Mg1 N1 Ti3 (space group Pm-3m) | PET-OMAD-S (machine-learned potential) | formation enthalpy: -0.8 eV per atom
ordered Sn0.6Ge0.4S2 (space group P-3m1), (0001) in-plane biaxial strain of -0.8% | r²SCAN+rVV10 | cell length a: 3.536 Å | cell parameter along the c axis: 29.85 Å | density ρ: 4.223 g/cm3 | mean nearest-neighbor separation: 2.502 Å | minimum distance from S to its nearest neighbors: 2.447 Å | distance from sulfur to the furthest atom in its first coordination sphere: 2.538 Å
As2 Ba1 Zn2 (space group P4/mmm) | DFT (PBEsol) | atomic volume: 22 Å3/atom [lab value: As2 Ba1 Zn2 (Pnma): volume = 23.19 Å³/atom (diffraction)]
LaAg2Al2 (space group I4/mmm), +3% uniaxial strain along [110] | MACE-MPA-0 (machine-learned potential) | E(ε) − E(0): 3.748 meV/atom | uniaxial normal stress (compression negative): 1.801 GPa
Ge3 O8 Zn2 (space group C2/m) | r2SCAN meta-GGA | atomic volume: 10 Å3/atom [lab value: Ge3 O8 Zn2 (P4332): volume = 10.65 Å³/atom (diffraction)]
Au2ZnSiS4 (space group I-4) | SCAN | calculated minimum vertical band gap: 0.947 eV
Li3 Tl1 (space group Fm-3m) | PET-OMAD-S (machine-learned potential) | min. optical phonon freq. at Γ (imag. as negative): 184.3 cm^-1
In3 Ti1 (space group I4/mmm) | r²SCAN-L | electronic density of states near the Fermi level (within about 0.2 eV): 0.538 states/eV per atom | Fermi velocity averaged over the Fermi surface: 4.302 10⁵ m/s
B2 Cl2 O3 Sn1 (space group P31m) | HSE06 hybrid DFT | calculated minimum vertical band gap: 4.724 eV
La3 P2 Se1 (space group C2/m) | HSE06 hybrid DFT | atomic volume: 28 Å3/atom
N4 Ti4 Zr1 (space group I4/m), (001) in-plane biaxial strain of -4.5% | GFN1-xTB (tight binding) | min. optical phonon freq. at Γ (imag. as negative): 206.8 cm^-1
CaPdNiP2 (space group I-4m2) | PET-OMat-S (machine-learned potential) | formation enthalpy: -0.8 eV per atom
Ge1 O4 Zr1 (space group I41/a), (100) in-plane biaxial strain of +0.8% | HSE06 hybrid DFT (remark: without LO-TO splitting) | highest Γ-point phonon frequency: 801 cm^-1 [lab value: unstrained Ge1 O4 Zr1 (I41/a): highest zone-centre phonon = 802 cm⁻¹ (powder, Raman spectroscopy)]
ordered Hg0.5Cd0.5Se0.25Te0.75 (space group Fmm2) | optPBE-vdW | G_VRH: 11.23 GPa | polycrystalline Young's modulus (Hill): 30.50 GPa | Poisson's ratio (Voigt–Reuss–Hill average): 0.358 | longitudinal wave velocity of the polycrystalline aggregate: 2.821 km/s | S-wave velocity of the polycrystalline material: 1.327 km/s | Debye temperature (elastic): 135.4 K
Co1 Ir5 (space group P4/mmm) | HSE06 hybrid DFT | formation enthalpy: 0.0 eV per atom
ordered Pb2HgSeTe0.5S1.5 (space group C2), at the lattice parameters of Cd4Hg2Se2TeS3 | DFT (PBEsol) (remark: without LO-TO splitting) | highest Γ-point phonon frequency: 278 cm^-1
C3 Si2 Ti1 (space group P3m1), under an applied pressure of 5 GPa | DFT (PBEsol) | atomic volume: 11 Å3/atom
B1 Ga2 N1 P2 (space group Cm) | DFT (PBEsol) | G_VRH: 86.18 GPa | polycrystalline Young's modulus (Hill): 212.1 GPa | Poisson's ratio (Voigt–Reuss–Hill average): 0.231 | HV (empirical estimate): 13.01 GPa | longitudinal wave velocity of the polycrystalline aggregate: 7.426 km/s
As1 Br5 Rb2 (space group I4mm) | DFT-LDA | calculated bandgap: 2.4 eV
ordered Mg0.2Hg0.4Zn0.4Se (space group Imm2) | MVS | harmonic average of the effective mass of holes over crystal directions: 0.429 m₀
monoclinic Cu2SiS3 (space group Cc), +1.2% uniaxial strain along [001] | r2SCAN meta-GGA | cell length a: 6.313 Å | length of lattice vector b: 11.05 Å | cell parameter along the c axis: 6.364 Å | density ρ: 3.973 g/cm3 | mean nearest-neighbor separation: 2.179 Å | minimum distance from S to its nearest neighbors: 2.099 Å [lab value: Cu2SiS3 (low-temperature form, Cc): a = 5.29, c = 10.156 Å (298 K, on the paper's own axes); unstrained Cu2SiS3 (low-temperature, Cc): density = 3.63 g/cm³]
In2Ga4AlSb7 (space group Imm2) | r2SCAN meta-GGA | harmonic average of the effective mass of holes over crystal directions: 0.071 m₀
Ag2 Ba1 Zn1 (space group R-3m) | MACE-MPA-0 (machine-learned potential) | compression modulus: 31 GPa
Al2 As3 B3 Sb2 (space group Imm2) | r2SCAN meta-GGA | min. optical phonon freq. at Γ (imag. as negative): 60.66 cm^-1